At the WC level, L12 Pt3In (Pm-3m) (+1.6% uniaxial strain along [110]) shows a mean density of states in a window of roughly ±0.2 eV centred on E_F of 0.768 states/eV per atom and a mean Fermi speed of 3.890 10⁵ m/s.

According to PBEsol, CaMn2P2 (I4/mmm) (-1% biaxial strain in the (001) plane) has a mean density of states in a window of roughly ±0.2 eV centred on E_F of 0.700 states/eV per atom, a spin polarization near the Fermi level of -38.39 %, a max. atomic spin moment m_s of 1.132 μB, a MAE per atom (> 0 for easy axis) of 0.059 meV per atom, a MCA energy density (+ easy axis, − easy plane) of 0.662 MJ/m³ and an orbital magnetic moment of the most magnetic element of 0.012 μB. In the lab, CaMn2P2 (P-3m1) shows an ordered moment of 4.2 μB (for Mn, give or take 0.5, at a low temperature, by neutron diffraction, on a single crystal).

At the LDA level, Pt1 Se3 Te1 Zr1 (Pm) (-1.5% uniaxial strain along [001]) shows a mean density of states in a window of roughly ±0.2 eV centred on E_F of 0.192 states/eV per atom.

According to PBEsol+SOC, V2ZrS4Te2 (P-3m1) has a mean density of states in a window of roughly ±0.2 eV centred on E_F of 0.551 states/eV per atom, a max. atomic spin moment m_s of 1.229 μB and a highest atom-resolved orbital moment m_L in absolute value of 0.016 μB.

According to SCAN, Au1 Ru1 Ti4 (P4/mmm) (on the lattice of Zr4RuAu) has a mean density of states in a window of roughly ±0.2 eV centred on E_F of 0.724 states/eV per atom.

At the r2SCAN level, ScNb3C2P2 (P3m1) (-0.5% uniaxial strain along [1-100]) shows a mean density of states in a window of roughly ±0.2 eV centred on E_F of 0.222 states/eV per atom, an E_strained − E_unstrained of 0.311 meV per atom and a stress along the uniaxial loading direction (positive for tension) of -1.440 GPa.

According to optB88-vdW, O2 Pb1 (I41/amd) (+3% biaxial strain in the (100) plane) has a mean density of states in a window of roughly ±0.2 eV centred on E_F of 0.678 states/eV per atom.

At the r2SCAN+rVV10 level, Nb4 Zn3 (P6/mmm) shows a mean density of states in a window of roughly ±0.2 eV centred on E_F of 0.472 states/eV per atom.

At the HSE06 level, Pb3 Sn1 (Pmmn) shows a mean density of states in a window of roughly ±0.2 eV centred on E_F of 0.174 states/eV per atom.

According to BEEF-vdW, Co1 Hg1 Rh1 Ta1 (I-4m2) has a mean density of states in a window of roughly ±0.2 eV centred on E_F of 0.474 states/eV per atom and a mean Fermi speed of 4.473 10⁵ m/s.

According to r2SCAN, Cr1 K2 Se2 (Ibam) (remark: not the ground state) has a mean density of states in a window of roughly ±0.2 eV centred on E_F of 0.374 states/eV per atom, a spin polarization near the Fermi level of 100 % and a max. atomic spin moment m_s of 3.655 μB.

At the r2SCAN level, Ca2Pt2GaSn3 (Cm) (at 1.5 GPa) shows a mean density of states in a window of roughly ±0.2 eV centred on E_F of 0.287 states/eV per atom.

At the r2SCAN level, TaCo2Al (Fm-3m) (+1% biaxial strain in the (001) plane) shows a mean density of states in a window of roughly ±0.2 eV centred on E_F of 0.204 states/eV per atom, a mean Fermi speed of 4.821 10⁵ m/s, a spin polarization near the Fermi level of 100 %, a max. atomic spin moment m_s of 1.173 μB, an E_strained − E_unstrained of 2.763 meV per atom and a direction-averaged in-plane stress σ_ip (positive for tension) of 3.447 GPa. Measurements on unstrained TaCo2Al (Fm-3m) find an ordered moment of 0.75 μB (for Co).

According to r2SCAN, Ba1 Ca1 In2 Rh4 (P2/m) (+1.2% biaxial strain in the (001) plane) has a mean density of states in a window of roughly ±0.2 eV centred on E_F of 0.714 states/eV per atom, an E_strained − E_unstrained of 2.137 meV per atom and a direction-averaged in-plane stress σ_ip (positive for tension) of 1.216 GPa.

According to r2SCAN+rVV10, HfZr3Ni2Ge2Si2 (Cm) (at 5 GPa) has a mean density of states in a window of roughly ±0.2 eV centred on E_F of 0.535 states/eV per atom.

According to mBEEF, orthorhombic SrCuO2 has a mean density of states in a window of roughly ±0.2 eV centred on E_F of 0.380 states/eV per atom, a spin polarization near the Fermi level of -55.13 % and a max. atomic spin moment m_s of 0.551 μB.

At the SCAN level, C1 Co2 (Pnnm) (+1.6% uniaxial strain along [001]) shows a mean density of states in a window of roughly ±0.2 eV centred on E_F of 0.893 states/eV per atom.

According to SCAN, Ga1 Rh6 Ta1 (P4/mmm) has a mean density of states in a window of roughly ±0.2 eV centred on E_F of 0.664 states/eV per atom.

According to HSE06, Ag1 Cu1 Ga2 W4 (Pm) has a mean density of states in a window of roughly ±0.2 eV centred on E_F of 0.382 states/eV per atom.

At the OFR2 level, Dy1 Na1 O2 (R-3m) (remark: doubtful: the average over energy may be far from the value at the Fermi level itself, and can even change the other way) shows a mean density of states in a window of roughly ±0.2 eV centred on E_F of 1.012 states/eV per atom.

According to PBEsol, C3 Mo1 N1 Ti3 (R3m) (-0.75% biaxial strain in the (10-10) plane) has a mean density of states in a window of roughly ±0.2 eV centred on E_F of 0.367 states/eV per atom, an E_strained − E_unstrained of 2.219 meV per atom and a direction-averaged in-plane stress σ_ip (positive for tension) of -4.881 GPa.

According to HSE12s+SOC, Ag1 Ca2 Cu1 La2 Pd2 (Cm) (at 1 GPa) has a mean density of states in a window of roughly ±0.2 eV centred on E_F of 0.572 states/eV per atom.

At the M11-L level, Sb4 Sc5 Se1 (I4/m) (+0.75% uniaxial strain along [100]) shows a mean density of states in a window of roughly ±0.2 eV centred on E_F of 0.350 states/eV per atom.

At the vdW-DF-cx level, Co3 Ta1 (I4/mmm) (on the lattice of TaIr3) shows a mean density of states in a window of roughly ±0.2 eV centred on E_F of 1.274 states/eV per atom, a spin polarization near the Fermi level of -70.10 % and a max. atomic spin moment m_s of 1.133 μB.